DFT results

Task: estimate the r²SCAN result for chalcopyrite CdSnP2 (I-42d).
Answer: volume 25.5 Å³ per atom

Q: What does revPBE give for zircon-type YCrO4?
A: The net magnetic moment is 0.17 μB per atom.

Task: estimate the rVV10 result for vacancy-ordered double perovskite Rb2SnBr6 (Fm-3m).
Answer: calculated band gap 0.69 eV

Task: estimate the revPBE+D3 result for Eu9MgB20O41S2 (P63/m).
Answer: calculated band gap 0.00 eV

When PtSn (P63/mmc) is measured, a = 4.1, c = 5.42 Å (NiAs type).
Task: estimate the PBE+D3 result for NiAs-type PtSn (P63/mmc).
Answer: lattice constant a 4.131 Å and lattice constant c 5.467 Å

Task: estimate the HSE06 result for PtSe2 (P-3m1) (remark: it relaxed far from the starting structure).
Answer: formation energy -0.49 eV per atom

Q: What does HSE06 with spin-orbit coupling give for Cu3SbSe3 (Pnma) (on the r2SCAN structure)?
A: The calculated least direct gap is 1.47 eV.

Q: What does rev-vdW-DF2 give for C40 NbSi2?
A: The net magnetic moment is 0.00 μB per atom.

Measurements on CsDyZnTe3 (Cmcm) find a volume of 35.46 Å³/atom (153 K, diffraction).
Task: estimate the optB86b-vdW result for CsDyZnTe3 (Cmcm).
Answer: volume 35.2 Å³ per atom

As measured, Rb2ZrF6 (P-3m1) has a = 6.16, c = 4.82 Å (X-ray diffraction).
Task: estimate the HSE06+D3 result for Rb2ZrF6 (P-3m1).
Answer: lattice constant a 6.098 Å and lattice constant c 4.749 Å

Experiment gives Rb2In2(Te4O10)(TeO3)2 (P-1) a volume of 17.27 Å³/atom (298 K, diffraction).
Q: What does optB86b-vdW give for Rb2In2(Te4O10)(TeO3)2 (P-1)?
A: The volume is 17.3 Å³ per atom.

Q: What does HSE06+D3 give for SrGa2O4 (P21/c) (remark: of the electrons alone, at long wavelengths)?
A: The refractive index is 1.75 and the birefringence is 0.0382.